r2SCAN run on O₅PmScSi [P1̄] finished: density = 5.03 g/cm³, energy above competing phases = 3 meV/atom
a photovoltaic cell's simulation (drift-diffusion from r2SCAN and HSE06, with an input set by hand) run on CdInLiTe₄Zn [I4̄], light: lamp, lifetime: 1, gap: HSE06, bands: semilocal, shift: -0.07 (remark: with an input set by hand) finished: cell efficiency under the lamp = 29.8 %, open-circuit voltage under the lamp = 0.83 V, short-circuit current per watt under the lamp = 461 mA/W, fill factor under the lamp = 78 %
r2SCAN+rVV10 run on Sc2Te3 [R-3m] finished: density = 5.24 g/cm³, cohesive energy = 4.57 eV/atom; vs experiment: Sc2Te3 (phase not stated): density = 5.29 g/cm³, cohesive energy = 4.38 eV per atom (heats of formation)
r2SCAN+rVV10 run on Hf₃MnTe₄ [P3̄m1], non-spin-polarized finished: formation energy = -0.36 eV/atom
linear response in r2SCAN run on Ru7B3 [P63mc] finished: electron-phonon coupling λ in r2SCAN = 0.95; vs experiment: electron–phonon coupling constant = 0.48 (hexagonal Ru7B3, ceramic, by McMillan's formula, specific heat and Tc)
r2SCAN+U run on double perovskite Ba2MnWO6 [Fm-3m] finished: net magnetic moment = 0.00 μB/atom
r2SCAN run on La₃Si₅Y₂ [C2/c] finished: formation energy = -0.83 eV/atom
r2SCAN run on In₂N₃Sc [Pc] finished: density = 6.18 g/cm³, energy above competing phases = 100 meV/atom, cohesive energy = 4.56 eV/atom, states at Fermi level = 0.07 per eV per atom
r2SCAN run on monoclinic germanium monophosphide [C2/m] finished: net magnetic moment = 0.00 μB/atom
r2SCAN+rVV10 run on O₇RuTi₂ [P2₁/c] finished: density = 4.78 g/cm³, energy above competing phases = 34 meV/atom, cohesive energy = 6.02 eV/atom, states at Fermi level = 0.11 per eV per atom
r2SCAN run on copper cobaltite [I4₁/amd] finished: largest atomic moment = 0.52 μB, magnetisation = 0.00 T
r2SCAN run on BH₃Mg [Pnma] finished: net magnetic moment = 0.00 μB/atom
r2SCAN run on CoFeNb₂ [R3̄m] finished: volume = 14.4 Å³/atom
r2SCAN run on Ba₂MoN₂ [P6̄] finished: net magnetic moment = 0.00 μB/atom
r2SCAN+rVV10 run on Au₂CuF₁₄Fe₂ [P1̄] finished: shear modulus = 16 GPa, Young's modulus = 39 GPa
r2SCAN+rVV10 run on F₈SeTi [Pna2₁] finished: computed least direct gap = 4.72 eV